Simulation summary

* chalcopyrite cadmium germanium arsenide, under 2 GPa: hybrid DFT (HSE06) computed lowest direct bandgap 0.637 eV; vs experimental value: CdGeAs2 (chalcopyrite, I-42d) at ambient pressure: band gap = 0.55 eV
* CuHg₂AlSe₄ (I-42m, tetragonal): hybrid DFT (HSE06) computed lowest direct bandgap 0.853 eV
* Pb₂MgI₆ (P-31m, trigonal): DSH computed lowest direct bandgap 3.858 eV
* LiGaS2 (I-42d): hybrid DFT (HSE06) computed lowest direct bandgap 4.257 eV; vs experimental value: LiGaS2 (Pna21): band gap = 4.15 eV
* Y₂CF₂ (P-3m1, trigonal): hybrid DFT (HSE06) computed lowest direct bandgap 2.166 eV
* MgCd2Zn3O6 (R3): HISS computed lowest direct bandgap 3.142 eV, hole conductivity effective mass (directional harmonic mean) 0.924 m₀
* La₂Te₃ (lanthanum(III) telluride) (R-3c, rhombohedral): hybrid DFT (HSE06) computed lowest direct bandgap 2.461 eV, hole conductivity effective mass (directional harmonic mean) 0.513 m₀; vs experimental value: La2Te3 (I-43d): band gap = 1.4 eV
* KIF (I4/mmm, tetragonal): DFT (PBEsol) computed lowest direct bandgap 1.316 eV
* ordered Ge₀.₅Si₀.₅C (P-4m2, tetragonal), (001) biaxial strain, ε∥ = +3%, ε⊥ = 0: DFT (PBEsol) computed lowest direct bandgap 1.694 eV
* alpha-quartz silica (P3₂21, trigonal), uniaxial strain ∥ [0001]: +1.5%, transverse dimensions constant: GLLB-SC computed lowest direct bandgap 10.16 eV; vs experimental value: unstrained SiO2 (P42/mnm): optical gap = 8.75 eV (single crystal, 290 K, optical absorption threshold)
* InGaBP₃ (P3m1, trigonal), -0.5% (0001) biaxial strain: hybrid DFT (HSE06) computed lowest direct bandgap 0.936 eV, energy difference ΔE with respect to the unstrained lattice 0.569 meV per atom, mean biaxial stress (tension positive) -0.927 GPa
* MgAs₄O₈ (P-1, triclinic): DFT (LDA) computed lowest direct bandgap 1.675 eV
* SbNO (I2₁2₁2₁, orthorhombic): Hartree-Fock computed lowest direct bandgap 10.23 eV
* Cs₂HgSe (Fm-3m, cubic): mTASK computed lowest direct bandgap 3.525 eV
* MgBeSi₂P₄ (I-4, tetragonal): PBEsol+D3(BJ) computed lowest direct bandgap 1.267 eV
* orthorhombic magnesium silicon nitride (Pna2₁, orthorhombic), +1.6% (001) biaxial strain: hybrid DFT (HSE06) computed lowest direct bandgap 5.703 eV; vs experimental value: MgSiN2 (Pna21): smallest direct gap = 6.35 eV (film, optical transmittance)